Computed values

| Crystal | Symmetry | Case | Functional | Result | experiment |
|---|---|---|---|---|---|
| NiCu2Be | P4/mmm | - | DFT (PBE) | ρ 7.606 g/cm3; average nearest-neighbor distance ⟨d_NN⟩ 2.431 Å; length of lattice vector a 3.438 Å; cell length c 3.598 Å; mean distance between the beryllium site and the 12 closest atoms 2.469 Å | - |
| Si2GeP4 | P21/m | - | DFT (PBE) | ρ 2.660 g/cm3; average nearest-neighbor distance ⟨d_NN⟩ 2.272 Å; length of lattice vector a 9.774 Å; length of lattice vector b 3.734 Å; cell length c 9.926 Å; β (conventional cell) 119.5 ° | - |
| W3CrO12 | Pmmm | - | DFT (PBE) | ρ 6.082 g/cm3; average nearest-neighbor distance ⟨d_NN⟩ 1.878 Å; length of lattice vector a 3.804 Å; length of lattice vector b 5.342 Å; cell length c 10.69 Å; mean distance between the chromium site and the 6 closest atoms 1.844 Å | - |
| VZnBaO₄ | I4mm | - | DFT-LDA | ρ 5.605 g/cm3; average nearest-neighbor distance ⟨d_NN⟩ 2.003 Å; length of lattice vector a 3.783 Å; cell length c 13.15 Å; mean distance between the zinc site and the 9 closest atoms 2.529 Å | - |
| CuPt-ordered GaInAs₂ | - | - | DFT (PBEsol) | ρ 5.461 g/cm3; average nearest-neighbor distance ⟨d_NN⟩ 2.498 Å; length of lattice vector a 4.153 Å; cell length c 20.42 Å; shortest interatomic distance involving Ga 2.446 Å | - |
| Ta₅TiC₆ | P3̄m1 | - | r2SCAN meta-GGA | ρ 12.94 g/cm3; average nearest-neighbor distance ⟨d_NN⟩ 2.218 Å; length of lattice vector a 3.143 Å; cell length c 15.37 Å; mean distance between the titanium site and the 6 closest atoms 2.203 Å | - |
| 2H-WSe₂ | P6₃/mmc | - | rev-vdW-DF2 | ρ 9.172 g/cm3; average nearest-neighbor distance ⟨d_NN⟩ 2.546 Å; length of lattice vector a 3.303 Å; cell length c 13.10 Å; mean distance between the selenium site and the 3 closest atoms 2.546 Å | density 9 g/cm³ (hexagonal), a = 3.29, c = 12.95 Å (hexagonal) |
| InB₃N₄ | Pm | - | rev-vdW-DF2 | ρ 4.806 g/cm3; average nearest-neighbor distance ⟨d_NN⟩ 1.566 Å; length of lattice vector a 4.570 Å; length of lattice vector b 2.657 Å; cell length c 5.820 Å; β (conventional cell) 96.51 ° | - |
| As2CoNiO6 | P4mm | - | DFT (PBEsol) | ρ 5.733 g/cm3; average nearest-neighbor distance ⟨d_NN⟩ 1.890 Å; length of lattice vector a 3.541 Å; cell length c 8.395 Å; average distance from the As site to its first coordination shell 2.269 Å | - |
| PtGe | P2₁3 | - | DFT (PBEsol) | ρ 13.84 g/cm3; average nearest-neighbor distance ⟨d_NN⟩ 2.566 Å; length of lattice vector a 5.046 Å; mean distance between the platinum site and the 13 closest atoms 2.941 Å | - |
| Nb₂ZrHfO₈ | Cm | - | DFT (PBE) | ρ 5.822 g/cm3; average nearest-neighbor distance ⟨d_NN⟩ 2.054 Å; length of lattice vector a 11.11 Å; length of lattice vector b 4.003 Å; cell length c 8.023 Å; β (conventional cell) 111.1 ° | - |
| D022 Al₃Nb | - | - | DFT (PBEsol) | ρ 4.609 g/cm3; average nearest-neighbor distance ⟨d_NN⟩ 2.704 Å; length of lattice vector a 3.823 Å; cell length c 8.569 Å; mean distance between the niobium site and the 12 closest atoms 2.815 Å | a = 3.841, c = 8.641 Å; Al3Nb (DO22, I4/mmm): density 4.5 g/cm³ (approximate) |
| Ga₃NPAs | Imm2 | - | r2SCAN meta-GGA | ρ 5.156 g/cm3; average nearest-neighbor distance ⟨d_NN⟩ 2.214 Å; length of lattice vector a 3.704 Å; length of lattice vector b 3.705 Å; cell length c 15.45 Å; average distance from the Ga site to its first coordination shell 2.240 Å | - |
| ScGa3Al2N6 | P3m1 | - | DFT (PBEsol) | ρ 4.707 g/cm3; average nearest-neighbor distance ⟨d_NN⟩ 1.935 Å; length of lattice vector a 3.201 Å; cell length c 15.59 Å; mean distance between the scandium site and the 4 closest atoms 2.038 Å | - |
| SbB5P6 | Amm2 | - | PBE+D3(BJ) | ρ 3.086 g/cm3; average nearest-neighbor distance ⟨d_NN⟩ 1.905 Å; length of lattice vector a 6.510 Å; length of lattice vector b 3.294 Å; cell length c 18.15 Å; mean distance between the antimony site and the 3 closest atoms 2.348 Å | - |
| Ga₂SeS | P3m1 | P3m1-type order, 33% pairs of dissimilar atoms | PBE+D3(BJ) | ρ 4.505 g/cm3; average nearest-neighbor distance ⟨d_NN⟩ 2.419 Å | - |
| BiYBa₂O₆ | P4/mmm | P4/mmm-type order, 33% pairs of dissimilar atoms | DFT (PBEsol) | ρ 6.969 g/cm3; average nearest-neighbor distance ⟨d_NN⟩ 2.279 Å | - |
| MgCdZn2O4 | I4/mmm | - | DFT-LDA | ρ 6.655 g/cm3; average nearest-neighbor distance ⟨d_NN⟩ 2.067 Å; length of lattice vector a 4.381 Å; cell length c 17.24 Å | - |
| PdAgCo₂ | P2/m | AFM, alternating (100) planes | DFT (PBEsol) | ρ 10.42 g/cm3; average nearest-neighbor distance ⟨d_NN⟩ 2.647 Å | - |
| CaPbNb2O6 | P4mm | - | DFT (PBEsol) | ρ 6.781 g/cm3; average nearest-neighbor distance ⟨d_NN⟩ 2.126 Å; length of lattice vector a 4.014 Å; cell length c 8.041 Å; mean distance between the niobium site and the 6 closest atoms 2.009 Å | - |
| PtHfS₄ | P2/m | - | rev-vdW-DF2 | ρ 6.837 g/cm3; average nearest-neighbor distance ⟨d_NN⟩ 2.451 Å; length of lattice vector a 5.744 Å; length of lattice vector b 3.601 Å; cell length c 5.896 Å; β (conventional cell) 92.11 ° | - |
| BiCrSrCdSe₆ | F4̄3m | - | DFT (PBE) | ρ 5.463 g/cm3; average nearest-neighbor distance ⟨d_NN⟩ 2.721 Å; length of lattice vector a 10.44 Å; mean distance between the cadmium site and the 12 closest atoms 3.694 Å | - |
| Sc₄LuN₅ | I4/m | - | DFT (PBEsol) | ρ 6.126 g/cm3; average nearest-neighbor distance ⟨d_NN⟩ 2.221 Å; length of lattice vector a 7.137 Å; cell length c 4.522 Å; mean distance between the lutetium site and the 6 closest atoms 2.283 Å | - |
| TaMo3SeTe7 | P3m1 | - | rev-vdW-DF2 | ρ 7.965 g/cm3; average nearest-neighbor distance ⟨d_NN⟩ 2.720 Å; length of lattice vector a 3.541 Å; cell length c 27.66 Å; mean distance between the tantalum site and the 6 closest atoms 2.781 Å | - |
| α-BeI2 | Ibam | - | PBE+D3(BJ) | ρ 4.358 g/cm3; average nearest-neighbor distance ⟨d_NN⟩ 2.419 Å; length of lattice vector a 5.944 Å; length of lattice vector b 11.28 Å; cell length c 5.978 Å; mean distance between the iodine site and the 2 closest atoms 2.419 Å | density 4.325 g/cm³ (orthorhombic, 298 K), a = 6.025, b = 11.316, c = 6.035 Å (diffraction, on the paper's own axes) |
| HfMo₂WTe₈ | Pm | - | PBE+D3(BJ) | ρ 8.831 g/cm3; average nearest-neighbor distance ⟨d_NN⟩ 2.750 Å; length of lattice vector a 6.504 Å; length of lattice vector b 3.472 Å; cell length c 13.15 Å; β (conventional cell) 94.06 ° | - |
| Sr₂MgTeO₆ | P4/mmm | P4/mmm-type order, 33% pairs of dissimilar atoms | r2SCAN meta-GGA | ρ 5.429 g/cm3; average nearest-neighbor distance ⟨d_NN⟩ 2.056 Å | - |
| Pb₁₁Si | P1 | - | DFT (PBE) | ρ 10.36 g/cm3; average nearest-neighbor distance ⟨d_NN⟩ 3.378 Å; length of lattice vector a 6.136 Å; length of lattice vector b 7.877 Å; cell length c 8.647 Å; mean distance between the lead site and the 4 closest atoms 3.431 Å | - |
| Ge₂Ga₂Te₅ | R3m | - | rev-vdW-DF2 | ρ 6.226 g/cm3; average nearest-neighbor distance ⟨d_NN⟩ 2.811 Å; length of lattice vector a 4.090 Å; cell length c 50.96 Å; mean distance between the gallium site and the 6 closest atoms 2.886 Å | - |
| CaMg₂SrH₈ | P3̄m1 | - | DFT (PBE) | ρ 1.531 g/cm3; average nearest-neighbor distance ⟨d_NN⟩ 1.911 Å; length of lattice vector a 5.640 Å; cell length c 7.259 Å; mean distance between the calcium site and the 6 closest atoms 2.364 Å | - |
| SnZn3O4 | P4/mmm | - | DFT (PBEsol) | ρ 6.764 g/cm3; average nearest-neighbor distance ⟨d_NN⟩ 2.074 Å; length of lattice vector a 3.239 Å; cell length c 8.864 Å; mean distance between the tin site and the 6 closest atoms 2.336 Å | - |
| D019 SnV₃ | P6₃/mmc | - | DFT (PBE) | ρ 7.208 g/cm3; average nearest-neighbor distance ⟨d_NN⟩ 2.608 Å; length of lattice vector a 5.650 Å; cell length c 4.526 Å; mean distance between the vanadium site and the 12 closest atoms 2.793 Å | a = 5.694, c = 4.555 Å (diffraction) |